Calculated properties

formula & space group & measured & method & calculated minimum direct energy gap [eV] \\
\hline
WSSe & P6̄m2, No. 187 & WSSe (alloy, P63/mmc): optical gap = 1.77 eV (1 layer, micro-photoluminescence peak) & rev-vdW-DF2 & 0.833 \\
LiAgTa₂O₆ & R3, No. 146 & - & HSE06@PBE & 4.317 \\